Simulation summary

In4Al2AsP5 (P3m1) by SCAN -> computed smallest valence-to-conduction band gap at the same k-point 1.030 eV
InGa5PSb5 (Pmm2) by PBEsol -> G$_{VRH}$ 29.02 GPa, E$_{VRH}$ 73.63 GPa, Voigt-Reuss-Hill Poisson ratio ν$_{VRH}$ 0.268, empirical Vickers hardness estimate 4.383 GPa, longitudinal wave velocity of the polycrystalline aggregate 4.097 km/s, transverse acoustic velocity v$_{T}$ in polycrystalline form 2.305 km/s
cubic LaYRuPd (F$\bar{4}$3m, #216) by PBEsol -> enthalpy of formation -0.4 eV atom⁻¹
cubic PdCuSc$_{2}$ (Fm$\bar{3}$m, #225) by r2SCAN -> bulk elastic modulus 107 GPa
trigonal Rh$_{2}$In$_{2}$Sn (P$\bar{3}$m1, #164) by PBEsol (remark: without LO-TO splitting) -> highest phonon wavenumber at q = 0 (without LO–TO splitting) 200 cm⁻¹
FeGa (P6/mmm) by HSE06 -> enthalpy of formation -0.1 eV atom⁻¹
monoclinic TaP$_{4}$ (C2/c, #15) by PET-MAD-S 1.6 (machine-learned potential) -> atomic volume 17 Å3/atom
monoclinic ordered Zr$_{0.5}$Ti$_{0.5}$W$_{2}$Mo$_{3}$ (C2/m, #12) by PBEsol -> atomic volume 16 Å3/atom
Ca2MoO5 (C2), at 6 GPa by SCAN -> computed smallest valence-to-conduction band gap at the same k-point 3.563 eV
wurtzite BAs (P63mc), at 12 GPa by PBEsol -> computed smallest valence-to-conduction band gap at the same k-point 2.511 eV [lab value: BAs (zinc blende, F-43m) at ambient pressure: smallest direct gap 4.12 eV (300 K, spectroscopic ellipsometry)]
Li2RhIn (F-43m) by r2SCAN -> λ$_{ep}$ 0.275, 300 K electron mean free path 13.55 nm
rhombohedral SrYInSnO$_{6}$ (R3, #146) by PBEsol -> atomic volume 14 Å3/atom
orthorhombic ordered CGe$_{0.5}$Si$_{3.5}$ (Imm2, #44) by PET-OMat-S (machine-learned potential) (remark: without LO-TO splitting) -> highest phonon wavenumber at q = 0 (without LO–TO splitting) 618 cm⁻¹
cubic MgNiPtZn (F$\bar{4}$3m, #216), on the lattice of MgIrPtZn by PBEsol+DMFT -> computed bandgap 0.0 eV
orthorhombic CdHg$_{2}$S$_{3}$ (Cmc2$_{1}$, #36) by MACE-MPA-0+D3(BJ) (machine-learned potential) -> bulk elastic modulus 55 GPa
BiTaSe4 (I41/a) by r2SCAN+D3(BJ)-ATM (remark: without LO-TO splitting) -> highest phonon wavenumber at q = 0 (without LO–TO splitting) 261 cm⁻¹
hexagonal ScZn$_{2}$ (P6/mmm, #191), -1% biaxial strain in the (0001) plane by OFR2 -> density of states N(E) averaged over approximately E$_{F}$ ± 0.2 eV 0.612 states/eV per atom, average v$_{F}$ 5.085 10⁵ m/s, strain energy E$_{s}$ 1.917 meV atom⁻¹, avg. in-plane stress (+ = tension) -2.185 GPa
tetragonal WInAl$_{2}$ (I4/mmm, #139) by r2SCAN -> atomic volume 17 Å3/atom
monoclinic YCuSe$_{2}$ (C2/m, #12) by r2SCAN -> atomic volume 23 Å3/atom
SrIn2SnO6 (R3) by SevenNet-l3i5 (machine-learned potential) -> elastic stiffness c44 46.16 GPa, Voigt-Reuss-Hill Poisson ratio ν$_{VRH}$ 0.328, longitudinal wave velocity of the polycrystalline aggregate 5.554 km/s, transverse acoustic velocity v$_{T}$ in polycrystalline form 2.807 km/s, Debye temperature from elastic constants 387.1 K
orthorhombic Ba$_{2}$TiPbO$_{6}$ (Amm2, #38) by SevenNet-l3i5 (machine-learned potential) -> wavenumber of the lowest-lying optical phonon at the Brillouin zone centre (negative if imaginary) 72.26 cm⁻¹
cubic Mg$_{2}$Sc$_{6}$O (Fm$\bar{3}$m, #225) by LDA -> density of states N(E) averaged over approximately E$_{F}$ ± 0.2 eV 1.058 states/eV per atom
orthorhombic In$_{2}$AlP$_{3}$ (Imm2, #44) by vdW-DF3-opt2 -> atomic volume 24 Å3/atom
rhombohedral Ta$_{2}$V$_{3}$Ge (R$\bar{3}$m, #166) by PBEsol -> wavenumber of the lowest-lying optical phonon at the Brillouin zone centre (negative if imaginary) 135.6 cm⁻¹, phonon contribution to the basal-plane electrical resistivity at room temperature 73.28 micro-ohm cm, phonon resistivity ρ$_{ph}$ parallel to c at room temperature 61.33 micro-ohm cm, λ$_{ep}$ 0.781, 300 K electron mean free path 1.964 nm
HfZr2RuN4 (P-6m2), on the lattice of HfZr2TiN4 by PBEsol -> density of states N(E) averaged over approximately E$_{F}$ ± 0.2 eV 0.511 states/eV per atom
LaIr2GeSi (I4mm) by AM05 -> atomic volume 18 Å3/atom
orthorhombic SiO$_{2}$ (C222$_{1}$, #20), +4.5% uniaxial strain along [001] by r2SCAN+D3(BJ) (remark: doubtful: the cell's symmetry or starting geometry may have kept it from a lower structure) -> strain energy E$_{s}$ 6.369 meV atom⁻¹, axial stress under uniaxial loading (tensile positive) 0.681 GPa
trigonal BaMgCu$_{2}$Al$_{2}$ (P$\bar{3}$m1, #164) by r2SCAN -> atomic volume 22 Å3/atom
hexagonal Pt$_{3}$Ag (P$\bar{6}$m2, #187) by r2SCAN -> D$_{calc}$ 18.32 g/cm³, avg. NN distance r$_{NN}$ 2.751 angstrom, unit-cell parameter a 2.751 angstrom, unit-cell edge length c 9.582 angstrom, mean distance between the platinum site and the 12 closest atoms 2.810 angstrom
cubic Al$_{2}$RuCu (Fm$\bar{3}$m, #225), on the lattice of Ti2RuCu by PBEsol -> density of states N(E) averaged over approximately E$_{F}$ ± 0.2 eV 0.434 states/eV per atom, average v$_{F}$ 6.536 10⁵ m/s, Drude plasma energy ħω_p averaged over directions 6.131 eV, orientation-averaged ρλ product 9.374 10⁻¹⁶ Ω m²
monoclinic Ca$_{2}$PdZn$_{2}$ (C2/m, #12) by SG4 -> atomic volume 21 Å3/atom
Zr3Cu3SiGe2 (P-62m) by r2SCAN -> enthalpy of formation -0.6 eV atom⁻¹